First-principles data

TaV2 (P-3m1) / r2SCAN / volume 15.0 Å³/atom [measured: TaV2 (Fd-3m): volume = 15.29 Å³/atom (diffraction)]
Hf3Te2 (I4/mmm) / HSE06+D3(BJ) / density of states within about 0.2 eV of the Fermi level 0.319 states/eV per atom